First-principles data

[the study of adsorption in HSE06 (starting from r2SCAN's structures)] palmierite-type Ba3Nb2O8, (01-15) facet: HSE06 ΔE_ads(F) = 1.02 eV
[HSE06 hybrid DFT] orthorhombic HgSO4 (mercury(II) sulfate) (space group Pmn21, No. 31): calculated direct band gap = 3.81 eV, calculated band gap including spin-orbit coupling = 3.18 eV; vs measured: band gap = 4.13 eV (298 K, UV-Vis-NIR transmittance)
[r2SCAN meta-GGA] cubic Zr4Pd3CuSn4 (space group P-43m, No. 215): net spin moment = 0.00 Bohr magnetons per atom
[r2SCAN+rVV10] orthorhombic CaSc2O4 (calcium scandium oxide) (space group Pnma, No. 62): net spin moment = 0.00 Bohr magnetons per atom
[r2SCAN meta-GGA] orthorhombic NbW3Mo2 (space group Imma, No. 74), (130) facet: surface energy σ = 3.38 J/m^2
[a search for hops corrected in HSE06 (with a learned potential, which alone relaxed some or all structures)] rock-salt lithium fluoride: Li vacancy migration barrier for 3D diffusion (HSE06) = 0.75 eV
[r2SCAN meta-GGA] cubic Sr2CoTaO6 (space group Fm-3m, No. 225): B0 = 191 GPa
[r2SCAN meta-GGA] cubic TaIrSn (space group F-43m, No. 216): ρ_calc = 13.75 g cm⁻³, cohesive energy of the solid = 6.73 eV atom⁻¹